Simulation summary

RaRh2 in Fd-3m by r2SCAN (remark: the magnetic order is undecided) → maximum local moment m_max 0.22 μ_B, Js 0.08 T, Fermi-level spin polarization magnitude 36 %, E(lowest non-FM order) − E(FM) 5 meV per magnetic atom
orthorhombic BaNNi in Pbcm by r2SCAN → maximum local moment m_max 0.56 μ_B, Js 0.00 T, Fermi-level spin polarization magnitude 0.0 %, E(lowest non-FM order) − E(FM) -30 meV per magnetic atom
orthorhombic NpO3 in Pnma by r2SCAN → maximum local moment m_max 0.94 μ_B, Js 0.00 T, E(lowest non-FM order) − E(FM) -21 meV per magnetic atom
rhombohedral Gd3IO4 in R-3m by BEEF-vdW (remark: the magnetic order is undecided) → maximum local moment m_max 6.76 μ_B, Js 0.54 T, E(lowest non-FM order) − E(FM) -4 meV per magnetic atom
tetragonal SiTi2Zr in I-4 by r2SCAN → maximum local moment m_max 0.54 μ_B, Js 0.00 T, Fermi-level spin polarization magnitude 0.0 %, E(lowest non-FM order) − E(FM) -11 meV per magnetic atom
orthorhombic Co2InPr in Pmma by r2SCAN (remark: 4f moments left out; the magnetic order is undecided) → maximum local moment m_max 2.03 μ_B, Js 0.55 T, Fermi-level spin polarization magnitude 5 %, E(lowest non-FM order) − E(FM) 2 meV per magnetic atom
triclinic Cl2Fe3O10Si4 in P-1 by r2SCAN+U+rVV10 → maximum local moment m_max 3.45 μ_B
Pa2NiIn4Te2 in I-4m2 by r2SCAN → maximum local moment m_max 0.93 μ_B, Js 0.00 T, Fermi-level spin polarization magnitude 0.0 %, E(lowest non-FM order) − E(FM) -9 meV per magnetic atom
ZrMoRu2As2 in Pmn21 by PBEsol (remark: the magnetic order is undecided) → maximum local moment m_max 0.34 μ_B, Js 0.06 T, Fermi-level spin polarization magnitude 30 %, E(lowest non-FM order) − E(FM) 3 meV per magnetic atom
tetragonal Si2ThV2 in I4/mmm by r2SCAN → maximum local moment m_max 1.21 μ_B, Js 0.00 T, Fermi-level spin polarization magnitude 0.0 %, E(lowest non-FM order) − E(FM) -23.6 meV per magnetic atom
rhombohedral Mo5S13V2 in R3 by LDA → maximum local moment m_max 1.52 μ_B, Js 0.00 T, Fermi-level spin polarization magnitude 0.0 %, E(lowest non-FM order) − E(FM) -4 meV per magnetic atom
triclinic AsFeO4 in P-1 by r2SCAN+U → maximum local moment m_max 3.87 μ_B, Js 0.00 T, E(lowest non-FM order) − E(FM) -30 meV per magnetic atom [experiment: AsFeO4 (P21/c): ordered moment 4.01 μB (for Fe, 4.2 K, time-of-flight neutron powder diffraction)]